DFT results

formula, symmetry, expt., method, volume per atom [Å³ per atom]
orthorhombic TiNi, "Pnma, No. 62", TiNi (P21/m): volume 13.68 Å³/atom (diffraction), SevenNet-l3i5 (machine-learned potential), 14
orthorhombic Pd₃W, "Fmmm, No. 69", -, EAM (force field), 16
tetragonal Ni₃PtGe₂Si₂, "P4mm, No. 99", -, GGA-PBEsol, 13
Sc4SnGeN, Cmcm, -, r2SCAN+D3(BJ), 19
hexagonal barium digermanide (BaGe₂), "P6/mmm, No. 191", BaGe2 (I41/amd): volume 27.93 Å³/atom (diffraction), WC, 28
In6PAs5, R3, -, GFN1-xTB (tight binding), 28
orthorhombic Hg₂MgSSe₂, "Cmc2₁, No. 36", -, r2SCAN+D3(BJ)-ATM, 27
tetragonal Au₂Zr, "I4/mmm, No. 139", -, GGA-PBEsol, 18